DFT results

Q: What does DFT (LDA) give for a (001) film of YN (about 7 Å thick, with In for the outermost Y) (remark: doubtful)?
A: The work function Φ is 5.21 eV.

Q: What does DFT (LDA) give for a sheet of MoReSe4?
A: The work function Φ is 4.55 eV.

Task: estimate the PBE+D3(BJ) result for a two-dimensional crystal of Sb2STe2 in R3m (3L) (remark: doubtful).
Answer: work function Φ 5.67 eV
In the lab, Sb2STe2 (R-3m) shows a work function of 5 eV (single crystal, (0001) face, two-photon photoemission).

Task: estimate the DFT-PBE result for the (010) face of LiAgCo2O4 in C2/m (t_film = 7.1 Å).
Answer: work function Φ 4.17 eV

Task: estimate the PBEsol+D3(BJ) result for a (100)-oriented film of Ba2SnPbO6 (roughly 9 Å in thickness, outermost O sites occupied by Se).
Answer: work function Φ 6.22 eV

Q: What does DFT-PBEsol give for a (101)-oriented film of BaMn2P2 (with a thickness of about 11 Å)?
A: The work function Φ is 3.96 eV.

Task: estimate the DFT-PBEsol result for the (100) face of TaMnSi4 in C2/m (t_film = 11.7 Å).
Answer: work function Φ 4.79 eV

Task: estimate the r2SCAN+SOC result for the (001) face of W4Mo3 in I4/mmm (t_film = 11.0 Å).
Answer: work function Φ 4.10 eV

Q: What does DFT (LDA) give for the (010) face of TiNbMo2 in Imm2 (t_film = 8.8 Å)?
A: The work function Φ is 4.33 eV.

Task: estimate the DFT (LDA) result for the (0001) face of KMo3S3 in P63/m (t_film = 10.9 Å).
Answer: work function Φ 4.68 eV

Q: What does DFT-PBEsol give for the (100) face of NbAs (niobium arsenide) in I41md (t_film = 5.2 Å)?
A: The work function Φ is 4.61 eV.

Task: estimate the DFT-PBE result for the (100) surface of rutile VO2 in P42/mnm (4.5 Å film).
Answer: work function Φ 5.38 eV
Measurements on VO2 (P21/c) find a work function of 4.81 eV.

Q: What does optB88-vdW give for the (001) surface of MnP-type PdGe in Pnma (9.3 Å film)?
A: The work function Φ is 4.68 eV.

Q: What does PBE+D3(BJ) give for a two-dimensional crystal of TaSnSe4 in P2/m (layer number N = 1)?
A: The work function Φ is 5.29 eV.

Task: estimate the DFT-PBEsol result for the (11-20) face of ZrTi2C in P63/mmc (t_film = 4.5 Å).
Answer: work function Φ 3.37 eV

Q: What does DFT (LDA) give for the (010) face of HfWO4 in Cmmm (t_film = 14.0 Å)?
A: The work function Φ is 3.92 eV.

Q: What does PBE+D3(BJ) give for a two-dimensional crystal of AuBiAsCl in R3m (2L) (remark: doubtful)?
A: The work function Φ is 4.94 eV.

Task: estimate the DFT (r2SCAN) result for a two-dimensional crystal of Ge2SSe3 (remark: doubtful).
Answer: work function Φ 5.70 eV

Task: estimate the DFT-PBEsol result for the (100) face of Ge5C in I-4m2 (H-capped slab of thickness 7.5 Å) (remark: doubtful).
Answer: work function Φ 3.85 eV

Task: estimate the DFT-PBEsol result for the (11-20) face of GeSiC in P3m1 (t_film = 9.9 Å).
Answer: work function Φ 4.46 eV

Q: What does DFT (r2SCAN) give for the (111) face of AuGa2 in Fm-3m (t_film = 10.5 Å)?
A: The work function Φ is 4.39 eV.

Task: estimate the DFT-PBEsol result for the (001) face of bcc indium (t_film = 5.6 Å) (remark: doubtful).
Answer: work function Φ 4.14 eV
In experiments on In (I4/mmm), the work function is 4.12 eV.

Q: What does DFT-PBEsol give for the (110) face of Cd2SSe in P4/mmm (t_film = 8.3 Å)?
A: The work function Φ is 5.08 eV.

Task: estimate the revPBE result for the (001) face of CoNiSi2 in P21 (t_film = 8.8 Å).
Answer: work function Φ 4.48 eV

Task: estimate the DFT-PBE result for a (001)-oriented film of TiC (titanium carbide) (roughly 11 Å in thickness, outermost Ti sites occupied by Nb).
Answer: work function Φ 3.48 eV

Q: What does TPSS give for the (110) face of NbP (niobium phosphide) in I41md (t_film = 3.5 Å)?
A: The work function Φ is 4.21 eV.

Task: estimate the DFT (r2SCAN) result for the (101) surface of Ni2TlS2 in I4/mmm (7.1 Å film).
Answer: work function Φ 4.86 eV

Q: What does DFT-PBE give for the (10-10) surface of PdAuSn2 in P-3m1 (14.6 Å film)?
A: The work function Φ is 4.23 eV.

Q: What does DFT-PBEsol give for chlorine substituting for tellurium in a sheet of CuTe (copper monotelluride) (Cl doping level: 12.5%) (remark: doubtful)?
A: The work function Φ is 4.61 eV.

Q: What does DFT (LDA) give for the (001) face of B20 RuGe in P213 (t_film = 12.0 Å)?
A: The work function Φ is 4.87 eV.

Task: estimate the DFT (LDA) result for the (110) face of MnFeCo2 in P4mm (t_film = 5.1 Å).
Answer: work function Φ 4.68 eV

Task: estimate the WC result for the (11-20) surface of LuScSbBi in R3m (6.4 Å film).
Answer: work function Φ 3.88 eV